First-principles data

1. Mg-Ag-In compound Mg$_{3}$Ag$_{2}$In [P4/mmm]: PBEsol average volume per atom 19.2 Å^3/atom
2. cesium rubidium iridium chloride (Cs$_{2}$RbIrCl$_{6}$) [Fm-3m]: vdW-DF3-opt2 average volume per atom 30.8 Å^3/atom
3. sodium erbium selenide (NaErSe$_{2}$) [R-3m]: r2SCAN average volume per atom 25.2 Å^3/atom
4. orthorhombic ZnGeN2 [Pna21], +1.5% biaxial strain in the (001) plane: PBEsol average volume per atom 11.6 Å^3/atom [experiment: unstrained ZnGeN2 (Pna21): volume 11.40 Å³/atom (diffraction)]